crystal & symmetry & functional & cell volume per atom [Å^3/atom] & expt. \\
\hline
ordered LiBr$_{0.5}$Cl$_{0.5}$ & #123 & LDA & 17.2 & - \\
NiAs-type SnCu & P63/mmc & PET-OMAD-S (machine-learned potential) & 18.2 & volume 19.33 Å³/atom (diffraction) \\
Ti2Cr6CN3 & C2 & PBE & 10.5 & - \\
AuScSSe & P3m1 & PET-MAD-S 1.6+D3(BJ) (machine-learned potential) & 23.8 & - \\
Ba$_6$N$_2$BiSb & #187 & PBE & 34.3 & - \\
Ag-Sn compound Ag$_3$Sn & #59 & PBEsol & 18.1 & volume 18.49 Å³/atom (diffraction) \\
strontium bismuth antimonide (Sr$_4$BiSb) & #107 & PBEsol & 37.0 & - \\
Sr$_4$As$_2$O & #139 & PBEsol & 26.9 & - \\